Simulation summary

We ran HSE06+D3 on Zn2P2Se5S in P1 and found that its calculated band gap is 2.4 eV.
When Ca8N4Se in F-43m is calculated with PBEsol (remark: doubtful), the mean electronic relative permittivity is 9.963 and the long-wavelength refractive index (mean over directions) is 3.156.
When Li2InGaS4 in I-4 is calculated with optB88-vdW, the lowest optical phonon at the zone centre (negative if imaginary) is 100.9 cm⁻¹.
We ran HSE06 on BeAl2Te3Se in P1 ([100] axis strained uniaxially by +1.5%) and found that its calculated smallest direct gap is 2.455 eV.
We ran r²SCAN on SrCaYAgSe4 in P2/m and found that its lowest optical phonon at the zone centre (negative if imaginary) is 11.47 cm⁻¹, its mean electronic relative permittivity is 6.098 and its long-wavelength refractive index (mean over directions) is 2.469.
When unstrained InSe (P63/mmc) is measured, the band gap is 1.34 eV (12 K, photoluminescence). When beta-InSe in P63/mmc (+1% uniaxial strain along [11-20], other dimensions held) is calculated with HSE06+D3, the calculated band gap is 1.2 eV.
We ran PET-OMAD-S (machine-learned potential) on TaAs in I41md and found that its shear modulus (Hill average) is 90.94 GPa, its Young's modulus (Hill average) is 233.3 GPa, its elastic constant C11 is 288.6 GPa, its elastic constant C12 is 157.4 GPa, its elastic constant C13 is 126.5 GPa and its elastic constant C33 is 232.1 GPa.
We ran PET-OMat-S (machine-learned potential) on AlGeP in P3m1 and found that its lowest optical phonon at the zone centre (negative if imaginary) is 71.11 cm⁻¹.